Computed values

Crystal	Symmetry	System	Method	Calculated band gap [eV]	expt.
Mn2AlPb	I4mm	-	DFT-PBEsol	0.0	-
In2TlAl2Sb5	Imm2	at 6 GPa	optB86b-vdW	0.3	-
Co2MnAl	P4/mmm	-	DFT-r2SCAN	0.0	-
AgAlTe2 (silver aluminum telluride)	Pmn21	under biaxial strain of +1.6% in the (100) plane, other dimensions fixed	DFT-HSE06	0.6	unstrained AgAlTe2 (I-42d): band gap = 2.35 eV
YSc2In3Se6 (yttrium scandium indium selenide)	C2/m	-	TASK	1.1	-
zinc-blende CdTe	F-43m	+3% uniaxial strain along [001]	RS-DDH	1.2	unstrained CdTe (F-43m): band gap = 1.49 eV (300 K)
HfPtGe2 (hafnium platinum germanide)	P4/nmm	-	mBEEF	0.0	-
intermetallic NbW2Mo9	Immm	+0.75% biaxial strain parallel to (010)	DFT-r2SCAN	0.0	-
CsK2Ac3Te6 (cesium potassium actinium telluride)	C2/m	-	DFT-r2SCAN	2.3	-
Sc2SbBi	P63/mmc	-	DFT-HSE06	0.0	-
intermetallic Ir2CuAl	P4/mmm	-	HSEsol	0.0	-
intermetallic Ta2TiNi6Al3	Immm	-	DFT-r2SCAN	0.0	-